DFT results

## Ir1 Ru1 [R3̄m], Co substitutional on Ir, 1 in 16
GGA-PBE results
mean density of states in a window of roughly ±0.4 eV centred on E_F: 1.017 states/eV per atom

## ordered TaW₀.₅Mo₀.₅S₄ [P1]
GGA-PBE results
remark: doubtful
mean density of states in a window of roughly ±0.4 eV centred on E_F: 0.408 states/eV per atom

## B2 AuZn, In substitutional on Zn, 1 in 16
vdW-DF-C09 results
mean density of states in a window of roughly ±0.4 eV centred on E_F: 0.235 states/eV per atom

## ordered TiSi₀.₅Ge₀.₅ [C2/m], In substitutional on Si, 25% In
rSCAN results
mean density of states in a window of roughly ±0.4 eV centred on E_F: 0.596 states/eV per atom

## Co9 S8 [I4/mmm]
r²SCAN results
mean density of states in a window of roughly ±0.4 eV centred on E_F: 0.411 states/eV per atom

## Cu [Fm-3m], neutral Cu vacancy, 27-atom cell
vdW-DF-cx results
mean density of states in a window of roughly ±0.4 eV centred on E_F: 0.257 states/eV per atom

## ScOs2 [P63/mmc]
r²SCAN results
mean density of states in a window of roughly ±0.4 eV centred on E_F: 0.845 states/eV per atom

## Hf1 N1 [I4/mmm]
GGA-PBE results
mean density of states in a window of roughly ±0.4 eV centred on E_F: 0.306 states/eV per atom
direction-averaged ω_p: 9.128 eV
ab-plane unscreened plasma frequency: 9.112 eV
ħω_p,c: 9.159 eV
orientation-averaged ρλ product: 6.618 10⁻¹⁶ Ω m²
ρλ figure of merit for basal-plane transport: 6.631 10⁻¹⁶ Ω m²
experimental value: Hf1 N1 (Fm-3m): plasma energy 7.3 eV (film, 295 K, Drude-Lorentz fit to published optical spectra), plasma energy 8.09 eV (film, 295 K, Drude-Lorentz fit to published optical spectra)

## CSi3 [P3m1], P substituting for C (site 1 of 2), 1 in 8
GFN1-xTB (tight binding) results
mean density of states in a window of roughly ±0.4 eV centred on E_F: 0.142 states/eV per atom

## Al3 Cu1 Ni1 [P3m1]
GGA-PBE results
mean density of states in a window of roughly ±0.4 eV centred on E_F: 0.209 states/eV per atom

## Ga1 Sb1 [I4̄m2], neutral Sb-on-Ga antisite defect, 32-atom cell
GGA-PBE results
mean density of states in a window of roughly ±0.4 eV centred on E_F: 0.443 states/eV per atom

## VSi5C6 [P-4m2], Sb substituting for Si (site 3 of 3), 10% Sb
GGA-PBE results
mean density of states in a window of roughly ±0.4 eV centred on E_F: 0.243 states/eV per atom
spin polarization around the Fermi energy: 37.66 %
total magnetic moment per cell: 1.401 μ_B
highest spin moment of any atom: 0.656 μ_B

## rock-salt TiC [Fm-3m], B substituting for C, 1 in 16
r²SCAN results
mean density of states in a window of roughly ±0.4 eV centred on E_F: 0.156 states/eV per atom

## fluorite-type AuIn₂, Ag substitutional on Au, 25% Ag
GGA-PBE results
mean density of states in a window of roughly ±0.4 eV centred on E_F: 0.373 states/eV per atom

## As1 Ca1 Sb1 Zn2 [P3m1]
WC results
mean density of states in a window of roughly ±0.4 eV centred on E_F: 0.042 states/eV per atom

## Ge1 Si1 Sn1 [P3̄m1], B substitutional on Si, 1 in 8
GGA-PBEsol results
mean density of states in a window of roughly ±0.4 eV centred on E_F: 0.125 states/eV per atom